DFT results

r2SCAN+rVV10 predicts that TcTa3 (Fm-3m) has a net magnetization of 0.00 μB/atom.

DFT-PBE gives RbAlO2 (rubidium aluminate) (Pna2_1) a D_calc of 3.72 g/cc, a decomposition energy ΔEd (compound minus competing phases) of -146 meV atom⁻¹ and a cohesive energy of 5.12 eV atom⁻¹.

DFT-r2SCAN predicts that Ga5Os3Y4 (P-1) has a mean atomic volume of 18.3 Å³ per atom.

HSEsol predicts that double perovskite AuAgCs2Cl6 (I4/mmm) has a ΔHf of -1.20 eV atom⁻¹.

r2SCAN+rVV10 gives Tl3SF (Pnma) a mean atomic volume of 26.1 Å³ per atom.

DFT-PBE gives KLaO2 (P63/mmc) a D_calc of 4.57 g/cc, a decomposition energy ΔEd (compound minus competing phases) of 9 meV atom⁻¹ and a cohesive energy of 5.46 eV atom⁻¹. Experimentally, KLaO2 (α-NaFeO2 type, R-3m) has a density of 4.72 g/cm³ (X-ray density).

DFT-r2SCAN predicts that SrSiO3 (P-1) has a mean atomic volume of 14.2 Å³ per atom. In the lab, SrSiO3 (C2/c) shows a volume of 14.92 Å³/atom (293 K, diffraction).

PBEsol+U+V (U and V by linear response) predicts that LiMnO2 (lithium manganese(III) oxide) (P2_1/c) (element: Mn) has a largest magnetic moment on any atom calculated with PBEsol+U+V of 3.42 μB.

r2SCAN+U gives Y2MnFeO7 (Imma) (remark: the magnetic order is undecided) a maximum on-site magnetic moment of 3.74 μB, a net magnetization of 0.09 T, a magnitude of the spin polarization at the Fermi level of 100 % and a FM stabilisation energy against the most favourable competing order of -4.4 meV per magnetic atom.

DFT-r2SCAN predicts that PaPtSi (P-3m1) has a mean atomic volume of 19.8 Å³ per atom.

r2SCAN+U+rVV10 predicts that MoCl3 (molybdenum trichloride) (P6_3/mcm) has a mean atomic volume of 25.5 Å³ per atom. When MoCl3 (C2/c) is measured, the volume is 22.32 Å³/atom (diffraction).

r2SCAN+U+rVV10 predicts that Cs2MnF5 (P4/mmm) has a net magnetization of 0.00 μB/atom.